Zr2Co2In (P4/mbm): theory against experiment

Lattice constant a. Calculations give 7.207 Å with PBE and 7.094 Å with PBEsol. Experiment gives 7.205 Å (powder, X-ray diffraction).

Lattice constant c. Calculations give 3.261 Å with PBEsol and 3.292 Å with PBE. Measurements give 3.316 Å (powder, X-ray diffraction).